Simulation summary

Task: estimate the r2SCAN+D3(BJ)-ATM result for spinel trigermanium tetranitride.
Answer: average ε∞ 6.266

Task: estimate the PET-OMat-S (machine-learned potential) result for indium aluminum gallium nitride (In3Al2GaN6) in C2/m, monoclinic.
Answer: heat of formation -0.19 eV/atom

In experiments on WMoS2Se2 (alloy, P63/mmc), the optical gap is 1.74 eV (nanostructure, UV-Vis absorbance).
Q: What does DFT-LDA give for F substituting for S in WMoS2Se2 in P-6m2 (1 in 8)?
A: The computed maximum gap around the Fermi energy is 0.227 eV and the computed electronic gap between occupied and empty levels is 0.000 eV.

Q: What does HSE06@PBE give for a free-standing 2D crystal of monoclinic indium(II) selenide in C2/m, monoclinic (1 layer)?
A: The ionization potential is 5.84 eV.

Q: What does optB86b-vdW give for a (010) slab of lutetium aluminum gallium boride (Lu2AlGaB8) in Amm2, orthorhombic (13.8 Å film)?
A: The WF is 4.34 eV.

Task: estimate the DFT-LDA result for a (100) slab of ordered AgCl0.6Br0.4 in Immm, orthorhombic (3.9 Å film).
Answer: ionization potential 6.51 eV

Task: estimate the GGA-PBEsol result for Cl substituting for S (ClS) in dipotassium monosulfide (K2S) in Fm-3m, cubic (1 in 8).
Answer: computed maximum gap around the Fermi energy 1.899 eV and computed electronic gap between occupied and empty levels 0.000 eV

Task: estimate the GGA-PBEsol result for Sn substituting for Al in wurtzite AlP in P63mc (1 in 18).
Answer: a-axis length 3.895 angstrom, lattice constant c 6.324 angstrom, average distance from the dopant site to its 4 nearest neighbors 2.538 angstrom and volumetric strain based on volume per atom 1.131 %

Q: What does r²SCAN give for a (11-20) slab of ordered MnSe0.5Te0.5 in R3m, rhombohedral (8.5 Å film) (remark: not the ground state)?
A: The net magnetic moment μ is 2.50 Bohr magnetons per atom.

Q: What does HSE06@PBE give for a free-standing 2D crystal of ordered In0.5Ga0.5Te (remark: doubtful)?
A: The ionization potential is 5.74 eV.

Q: What does HSE06@PBE give for the (10-10) surface of PbCdSSe in P63mc (10.7 Å film)?
A: The computed Eg (direct) is 2.142 eV.

Task: estimate the GGA-PBE result for InSn in Cmme.
Answer: D(E) averaged from about 0.2 eV below to about 0.2 eV above EF 0.470 states/eV per atom and ⟨vF⟩ 10.11 10⁵ m/s

Q: What does GGA-PBE give for indium gallium scandium antimonide (InGaScSb3) in I4mm, tetragonal?
A: The D(E) averaged from about 0.4 eV below to about 0.4 eV above EF is 0.478 states/eV per atom.

Q: What does PBEsol+D3(BJ) give for a free-standing 2D crystal of BiSbSTe2 in R3m, rhombohedral (2 layers) (remark: doubtful)?
A: The electron affinity χ is 4.42 eV.

Q: What does SevenNet-l3i5 (machine-learned potential) give for Zr2SnGeO8 in P2/m, monoclinic?
A: The B0 is 192 GPa.

Task: estimate the r²SCAN result for elemental iron (Fe) in Fm-3m, cubic (remark: doubtful).
Answer: D(E) averaged from about 0.4 eV below to about 0.4 eV above EF 1.563 states/eV per atom